First-principles data

HSE06 predicts that AlSb [F-43m] (biaxially strained by +0.8% in the (110) plane) has a theoretical band gap of 1.74 eV. In the lab, unstrained AlSb (F-43m) shows a band gap of 1.6 eV. HSE06 predicts that Ga4PN2Sb [Pm] has a theoretical band gap of 0.00 eV. r2SCAN gives ZnAlSbTe [R3m] an orientationally averaged effective hole mass (harmonic average) of 0.216 m0. r²SCAN+D3(BJ) predicts that Mg2Hg2SSe3 [P3m1] has an orientationally averaged effective hole mass (harmonic average) of 0.290 m0.